{"compound": "VPtGa", "space_group": "P6̄2m, No. 189", "method": "MACE-MPA-0 (machine-learned potential)", "V/N [Å3/atom]": 15}
{"compound": "Ga₂S₂Se", "space_group": "Cc, No. 9", "method": "PET-OMat-S (machine-learned potential)", "V/N [Å3/atom]": 24}
{"compound": "1T-ZrTe2", "space_group": "P-3m1", "system": "+3% uniaxial strain along [11-20]", "method": "rVV10", "V/N [Å3/atom]": 32}
{"compound": "Ti₄N₂PSe", "space_group": "P6̄m2, No. 187", "method": "LDA", "V/N [Å3/atom]": 12}
{"compound": "ordered TiS₀.₅SeTe₀.₅", "space_group": "P3m1, No. 156", "method": "rev-vdW-DF2", "V/N [Å3/atom]": 22}
{"compound": "LiAgAl₂Te₂Se₂", "space_group": "C2, No. 5", "method": "HSE06", "V/N [Å3/atom]": 27}
{"compound": "lithium hafnium chloride (Li₂HfCl₆)", "space_group": "R3̄, No. 148", "system": "-3% uniaxial strain parallel to [112̄0]", "method": "LDA", "V/N [Å3/atom]": 20}
{"compound": "Ca₃MoO₆", "space_group": "R3̄, No. 148", "method": "PET-OMat-S (machine-learned potential)", "V/N [Å3/atom]": 14}
{"compound": "magnesium germanium nitride (MgGeN₂)", "space_group": "R3̄m, No. 166", "system": "(101̄0)-plane biaxial strain: +1.5%", "method": "PET-OMAD-S (machine-learned potential)", "V/N [Å3/atom]": 10}
{"compound": "mercury selenide (HgSe)", "space_group": "Pnma, No. 62", "system": "(100)-plane biaxial strain: -2.25%", "method": "rVV10", "V/N [Å3/atom]": 28, "lab value": "unstrained HgSe (F-43m): volume 28.07 Å³/atom (diffraction)"}
{"compound": "Cu₃AsSe₂S₂", "space_group": "Cmm2, No. 35", "method": "r²SCAN", "V/N [Å3/atom]": 20}
{"compound": "CAsO₃", "space_group": "R3̄m, No. 166", "method": "LDA", "V/N [Å3/atom]": 11}
{"compound": "MgPb₃SnS₅", "space_group": "R3m, No. 160", "method": "mBEEF", "V/N [Å3/atom]": 24}
{"compound": "NiAlAs", "space_group": "F4̄3m, No. 216", "method": "PET-OMat-S (machine-learned potential)", "V/N [Å3/atom]": 15}
{"compound": "Ta₄AuC₂As", "space_group": "P6̄m2, No. 187", "method": "LDA", "V/N [Å3/atom]": 14}
{"compound": "MgAs₂O₆", "space_group": "P3̄1m, No. 162", "system": "-1.6% uniaxial strain parallel to [112̄0]", "method": "PBEsol", "V/N [Å3/atom]": 10}
{"compound": "YIn4As5", "space_group": "I-4m2", "method": "HISS", "V/N [Å3/atom]": 29}
{"compound": "Nb₃CoAl₃Ge₂", "space_group": "P6̄2m, No. 189", "method": "r²SCAN", "V/N [Å3/atom]": 15}
{"compound": "α-V2O5", "space_group": "Pmmn", "system": "-0.5% biaxial strain in the (001) plane", "method": "PBEsol", "V/N [Å3/atom]": 13, "lab value": "unstrained V2O5 (Pmmn): volume 12.80 Å³/atom (292 K, diffraction)"}
{"compound": "AlB₃SbAs₃", "space_group": "Pm, No. 6", "method": "r²SCAN", "V/N [Å3/atom]": 17}
{"compound": "ZrAuCuAl", "space_group": "F4̄3m, No. 216", "method": "r²SCAN", "V/N [Å3/atom]": 17}
{"compound": "CaPd₇", "space_group": "Fm3̄m, No. 225", "method": "r²SCAN+D3(BJ)-ATM+SOC", "V/N [Å3/atom]": 16}
{"compound": "TiMnNiAl", "space_group": "F4̄3m, No. 216", "method": "LDA", "V/N [Å3/atom]": 12}
{"compound": "Ga₂Al₂BAs₅", "space_group": "R3m, No. 160", "method": "r²SCAN50", "V/N [Å3/atom]": 20}